First-principles data

When Cu₃O₄ (C2/m) is calculated with r2SCAN+rVV10, the ΔEf is -0.7 eV per atom.
When Mn2CoZnC (P4/mmm) is calculated with r2SCAN meta-GGA, the maximum local moment m_max is 3.05 Bohr magnetons, the spontaneous magnetization is 1.55 T, the magnitude of the spin polarization at the Fermi level is 41 % and the energy change from FM to the most stable non-FM ordering is 31 meV per magnetic atom.
We ran r2SCAN+U on Li₃FeF₆ (R3) and found that its V/N is 10 Å³ per atom.
When Sn2P2Se6 (R-3) is calculated with HSE06+D3, the theoretical band gap Eg is 1.4 eV. In experiments on Sn2P2Se6 (Pc), the band gap is 2.0 eV (77 K).
When TlAu₂(CN)₃ (Cm) is calculated with r2SCAN meta-GGA, the ΔEf is 0.3 eV per atom.
We ran HSE06 hybrid DFT on BaCa₂Cl₆ (C2/c) and found that its theoretical Eg^dir is 6.38 eV.
When NH₄N₅S₄O (C2/m) is calculated with r2SCAN+D4, the ρ_calc is 2.09 g cm⁻³ and the energy above the convex hull of competing phases is 378 meV per atom.
We ran HSE06 hybrid DFT on Na₂WO₄ (I-42d) and found that its ΔEf is -2.1 eV per atom. Experiment gives Na2WO4 (cubic, Fd-3m) a formation enthalpy of -1546.8 kJ/mol (298 K).
When SrCuAlS₃ (Cmcm) is calculated with r2SCAN+rVV10, the ΔEf is -1.3 eV per atom.
When beta′-MoO₃ (P2₁/c) is calculated with r2SCAN meta-GGA, the r2SCAN-calculated ε_inf is 5.54. As measured, MoO3 (Pnma) has an electronic permittivity of 5.7.
When HoScO₃ (Cmcm) is calculated with optB86b-vdW, the V/N is 12 Å³ per atom. In the lab, HoScO3 (Pnma) shows a volume of 12.26 Å³/atom (diffraction).
When MgGa₂GeN₄ (I-42m) is calculated with r2SCAN meta-GGA, the V/N is 12 Å³ per atom.
We ran r2SCAN+rVV10 on BiAs₂Te₃I₃ (R3) and found that its V/N is 34 Å³ per atom.
We ran r2SCAN meta-GGA on Rb₃MgH₅ (I4/mcm) and found that its net spin moment is 0.0 μ_B/atom.
We ran r2SCAN meta-GGA on CrH₃TeO₆ (R3) and found that its theoretical band gap Eg is 2.1 eV.
When VO (Pmmn) is calculated with r2SCAN+U, the spontaneous magnetization is 0.00 T and the energy change from FM to the most stable non-FM ordering is -329.3 meV per magnetic atom.